sX-LDA predicts that BaHBrCl in Pm, monoclinic (+1% biaxial strain parallel to (001)) has a calculated lowest direct bandgap of 5.644 eV.
optB86b-vdW predicts that PtGe2 in Fm-3m (on the lattice of PtSn2) has a lowest zone-center optical phonon frequency (negative if imaginary) of 72.14 cm^-1.
PET-OMat-S (machine-learned potential) predicts that Pt2IrCr3Zr6 in Cmmm, orthorhombic has an isotropic aggregate VS of 2.258 km s⁻¹ and a Debye temperature ΘD from the average sound velocity of 289.8 K.
BEEF-vdW predicts that Sn2Ge3 in R3m, rhombohedral has a D(E) averaged from about 0.4 eV below to about 0.4 eV above EF of 0.104 states/eV per atom.
HSE06 predicts that Ga3Al2P3As2 in Imm2 has an atomic volume of 21.4 Å³ per atom.
LDA gives In2ZnZr in P4/mmm, tetragonal a D(E) averaged from about 0.2 eV below to about 0.2 eV above EF of 0.288 states/eV per atom and a mean Fermi speed of 7.945 10⁵ m/s.
PBEsol gives Mg5SSe4 in I4/mmm a hole eff. mass (directional harmonic avg.) of 0.374 m0.
PBEsol gives GaAgSe2 in Pmn21, orthorhombic an atomic volume of 24.6 Å³ per atom. As measured, GaAgSe2 (I-42d) has a volume of 24.42 Å³/atom (diffraction).
HSE06 gives PbMgBiH in P4/nmm an atomic volume of 23.0 Å³ per atom.
Stillinger-Weber (force field) gives Hg4SSeTe2 in P3m1, trigonal an atomic volume of 29.9 Å³ per atom.
r2SCAN gives Si2AsN3 in P21, monoclinic an atomic volume of 11.7 Å³ per atom.
r2SCAN gives AlPt4Ti in Cmmm, orthorhombic (+3% biaxial strain parallel to (001)) a calculated band gap of 0.00 eV.
vdW-DF-cx predicts that Mg2Hg3STe4 in R3m has an atomic volume of 33.3 Å³ per atom.
MACE-MPA-0 (machine-learned potential) predicts that Ag5La in F-43m, cubic has a polycrystalline longitudinal elastic wave velocity vl of 3.406 km s⁻¹, an isotropic aggregate VS of 1.670 km s⁻¹ and a Debye temperature ΘD from the average sound velocity of 202.0 K.
LDA predicts that AlS in R-3m, rhombohedral has a lowest zone-center optical phonon frequency (negative if imaginary) of 85.85 cm^-1.
SCAN predicts that GaPt2Sc in P4/mmm, tetragonal has a D(E) averaged from about 0.2 eV below to about 0.2 eV above EF of 0.293 states/eV per atom and a mean Fermi speed of 8.135 10⁵ m/s.
PBEsol predicts that CaSrBr2 in R-3m, rhombohedral has a lowest zone-center optical phonon frequency (negative if imaginary) of 32.45 cm^-1.
HSE06 gives Hg2SnTl2Te4 in C2/m, monoclinic a calculated band gap of 0.63 eV.
PBEsol gives Sc2CuO in R3m, rhombohedral (+3% biaxial strain parallel to (0001)) a lowest zone-center optical phonon frequency (negative if imaginary) of 142.4 cm^-1.
PBEsol gives InAl2NAs2 in I-4m2 (+2% biaxial strain in the (001) plane) (remark: without LO-TO splitting) a highest Γ-point phonon frequency of 414 cm^-1.
DSH gives PbSr2S3 in P-3m1, trigonal a calculated band gap of 3.22 eV.
r2SCAN+SOC gives FeNbV2 in Fm-3m, cubic a calculated band gap of 0.00 eV.
PBEsol gives Pb2MgSSe2 in Cmc21, orthorhombic a lowest zone-center optical phonon frequency (negative if imaginary) of 33.31 cm^-1.
PET-MAD-S 1.6+D3(BJ) (machine-learned potential) gives cubic InN (-2.4% uniaxial deformation along [111]) an atomic volume of 15.3 Å³ per atom. When unstrained InN (P63mc) is measured, the volume is 15.39 Å³/atom (diffraction).
PBEsol predicts that GaIn3As3Sb in Pm, monoclinic has a lowest zone-center optical phonon frequency (negative if imaginary) of 30.97 cm^-1.
MACE-MPA-0 (machine-learned potential) gives PdPtSr4 in P-1, triclinic an atomic volume of 40.2 Å³ per atom.
GFN1-xTB (tight binding) predicts that B2NP in P-4m2, tetragonal has a bulk modulus of 235 GPa.
PET-OMAD-S (machine-learned potential) gives GaAl3As2BiSb in Cm, monoclinic an isotropic aggregate VS of 2.349 km s⁻¹ and a Debye temperature ΘD from the average sound velocity of 261.9 K.
r2SCAN gives Ga2ZnS4 in P-42m, tetragonal (remark: without LO-TO splitting) a highest Γ-point phonon frequency of 355 cm^-1.
PBEsol+SOC gives V2HfSSe5 in P3m1, trigonal a net magnetization of 0.23 μB/atom.
MACE-MPA-0 (machine-learned potential) predicts that Ga2B2AsSb3 in R3m, rhombohedral has a lowest zone-center optical phonon frequency (negative if imaginary) of 41.12 cm^-1.
HSE06 gives Ga4HgZnAg2La2 in C222, orthorhombic a D(E) averaged from about 0.4 eV below to about 0.4 eV above EF of 0.326 states/eV per atom and a formation energy referenced to the I-4m2 phases of LaAgZnGa2 and LaAgHgGa2 of -1.829 meV atom⁻¹.